Simulation summary

DFT-PBEsol run on GeBiTe2 (P2/m) finished: formation enthalpy = -0.02 eV atom⁻¹
DFT-r2SCAN run on hcp Al (P63/mmc), (10-10) surface, 7.4 Å film (remark: doubtful: it includes the strain energy of another functional's geometry) finished: E_surf = 0.88 J/m^2 [lab value: Al (fcc, Fm-3m): mean surface energy 1.1 J/m²]
HSE06@PBE run on orthorhombic Sb2Se3 (Pnma), freestanding sheet, 1-layer-thick film finished: computed band-gap energy = 1.33 eV [lab value: bulk Sb2Se3 (Pnma): band gap 1.2 eV (300 K)]
HSE06@PBE run on β-InSe, freestanding sheet, layer count 3 finished: electron affinity = 4.41 eV [lab value: InSe (layered, R3m): electron affinity 4.45 eV (few layers)]
DFT-PBEsol run on monoclinic NaLiCO3 (C2/m) finished: effective mass of electrons = 0.70 mₑ
HSE06@PBE run on Ta2O5 (Pbam) finished: computed largest gap near EF = 4.828 eV, computed highest occupied to lowest unoccupied eigenvalue gap = 4.828 eV [lab value: Ta2O5 (Amm2): band gap 4.0 eV (powder, diffuse reflectance)]
DFT-PBE run on rhombohedral MgCaO2 (R-3m), (10-10) surface plane, 5.5-Å-thick slab finished: electron affinity = 1.68 eV
DFT (LDA) run on monoclinic Ge2Si4C (Cm), gallium on the germanium site (GaGe) (next to 2 Ge and 2 Si), 12.5% Ga-doped finished: N(E) within ~0.4 eV of EF = 0.095 states/eV per atom
DFT-r2SCAN run on KO3Cl phase II (R3m), (11-20) surface plane, 8.6-Å-thick slab finished: electron affinity = 0.80 eV
PBE+D3(BJ) run on rhombohedral In4AlP3As2 (R3m) finished: computed largest gap near EF = 0.430 eV, computed highest occupied to lowest unoccupied eigenvalue gap = 0.430 eV
DFT-PBEsol run on rutile VO2 (P42/mnm), (100) surface, 6.9 Å film (remark: doubtful) finished: N(E) within ~0.2 eV of EF = 0.874 states/eV per atom
DFT-HSE06 run on trigonal Ge3Si (P3m1), (11-20) surface plane, 7.9 Å thick hydrogen-passivated film finished: computed direct band gap = 2.500 eV
RPBE run on monoclinic CuGaSeTe (Cc), (010) surface plane, 8.3-Å-thick slab finished: computed direct band gap = 1.216 eV [lab value: CuGaSeTe (I-42d): band gap 1.4 eV (film, optical transmittance and reflectance)]
DFT (LDA) run on Si2GeN4 (P21/m), (010) surface, 7.4 Å film finished: electron affinity = 5.05 eV
DFT-PBEsol run on WMo2C3 (Cm), (010) surface, 4.3 Å film finished: N(E) within ~0.2 eV of EF = 0.717 states/eV per atom
DFT-PBEsol run on rhombohedral SnGeTe2 (R3m) finished: volume per atom = 28.6 Å3/atom